- Mg4Cu3Ga intermetallic (P4/mmm, #123): PBEsol phonon-limited resistivity at 300 K 7.8 μΩ cm
- W5TaAl2 intermetallic (P-4m2, #115): PET-OMAD-S (machine-learned potential) lowest optical phonon at the zone centre (negative if imaginary) 103.7 cm⁻¹
- zinc-blende CdSe (F-43m): PET-OMat-S (machine-learned potential) mean lattice thermal conductivity at 300 K 10.37 W/(m K), mean lattice thermal conductivity at 300 K with a single isotope of each element 10.68 W/(m K); vs observed: CdSe (P63mc): thermal conductivity 0.063 W/(cm K) (300 K)
- V2PdGa (P4/mmm): PBEsol elastic constant C44 102.5 GPa, Drude plasma energy (mean over directions) 5.353 eV, Drude plasma energy (in the basal plane) 5.797 eV, Drude plasma energy (along c) 4.333 eV, resistivity times mean free path, ρλ (mean over directions) 7.315 10⁻¹⁶ Ω m², resistivity times mean free path, ρλ (in the basal plane) 6.101 10⁻¹⁶ Ω m²
- TaW2MoSi8 (Pmmm): r2SCAN+D3(BJ) volume 13.4 Å³/atom
- calcium palladium nickel phosphide (CaPdNiP2) (I-4m2, #119), +3.6% axial strain along [001] at fixed cross-section: HSE06 density of states within about 0.2 eV of the Fermi level 0.338 states/eV per atom, energy relative to the unstrained cell 14.10 meV/atom, uniaxial stress, positive in tension 7.811 GPa
- LaSi5 (Immm): PET-OMAD-S (machine-learned potential) elastic Debye temperature 453.9 K
- BaAuGaSn2 intermetallic (I4mm, #107): HISS calculated band gap 0.00 eV
- ZnAlPO (Pca21): PBEsol lowest optical phonon at the zone centre (negative if imaginary) 88.62 cm⁻¹, mean electronic relative permittivity 7.548, long-wavelength refractive index (mean over directions) 2.747
- Hf2Pd3Pt3 intermetallic (Fmmm, #69): LDA calculated band gap 0.00 eV
- Ta3Al5 intermetallic (Pmmm, #47): HSE03 calculated band gap 0.00 eV
- Pt4Pd intermetallic (R-3m, #166): OFR2 formation energy -0.02 eV/atom
- roquesite (copper indium sulfide), ε_biax = +2% in the (001) plane: SOGGA calculated band gap 0.00 eV; vs observed: unstrained CuInS2 (chalcopyrite, I-42d): band gap 1.54 eV
- Na3Ag2AuF6 (C2/m): LDA calculated band gap 1.82 eV
- zinc cadmium sulfide (Zn3CdS4) (P-43m, #215): HSE06 calculated band gap 2.94 eV; vs observed: Cd0.25Zn0.75S (alloy, P63mc): band gap 3.2 eV (film, optical absorption)
- potassium barium tin iodide (K2BaSnI6) (R3, #146), -1.6% [11-20] uniaxial strain: MACE-MPA-0 (machine-learned potential) volume 50.4 Å³/atom